Computed values

orthorhombic BeBrCl (space group Pbam), -2% uniaxial strain along [001] by PBE+D3(BJ) → electron band mass 0.60 m₀
V6Cu2CO (space group P4/mmm) by GGA-PBE → N(E) within ~0.2 eV of EF 1.052 states/eV per atom
hexagonal ZrMoN₂ (space group P6̄m2) by GGA-PBEsol → atomic volume 10.8 A^3/atom
hexagonal La₂O₃ (space group P3̄m1), -0.75% uniaxial strain along [1-100] by MACE-MPA-0 (machine-learned potential) → lowest zone-centre optic mode frequency (negative when imaginary) 90.48 cm^-1
tetragonal ScBa₂NbO₆ (space group P4/mmm) by r²SCAN → computed band-gap energy 0.86 eV
hexagonal ordered Sn₀.₅Ge₀.₅ (space group P6₃mc) by GFN1-xTB (tight binding) → polycrystalline shear modulus in the Voigt-Reuss-Hill approximation 23.19 GPa, E_Hill 62.19 GPa, total energy with respect to the C2/m structure 270.7 meV per atom
ordered AlSe₀.₅S₀.₅, two-dimensional crystal, +1% biaxial strain in its plane by GGA-PBE → hole effective mass (harmonic mean over directions) 2.620 m₀, strain energy 1.656 meV per atom, average in-plane stress (tensile positive) 0.936 N/m
trigonal HfSi₃C₄ (space group P3m1) by GFN1-xTB (tight binding) → single-crystal elastic constant C33 319.5 GPa, single-crystal elastic constant C44 6.94 GPa
rhombohedral YAlSe₃ (space group R3̄c) by GGA-PBEsol → lowest zone-centre optic mode frequency (negative when imaginary) -96.70 cm^-1
γ-GeTe by rev-vdW-DF2 → polycrystalline shear modulus in the Voigt-Reuss-Hill approximation 34.95 GPa, E_Hill 75.10 GPa, polycrystalline Poisson's ratio ν (Hill average) 0.074; vs measured: GeTe (R3m): shear modulus 20 GPa (resonant ultrasound spectroscopy at room temperature), Young's modulus 50.9 GPa (resonant ultrasound spectroscopy at room temperature); GeTe (rhombohedral, R3m): Poisson's ratio 0.25 (ceramic, 300 K, derived from ultrasonic sound velocities)
monoclinic V₂TaTiC₄ (space group P2/c), +1.5% biaxial strain in the (100) plane by GGA-PBE → longest V–X distance (X = first-shell neighbor) 2.167 Å, lattice strain perpendicular to the (100) planes -0.901 %
monoclinic CoPt₃Ge₄ (space group Pm), +0.75% biaxial strain in the (001) plane by r²SCAN → computed band-gap energy 0.00 eV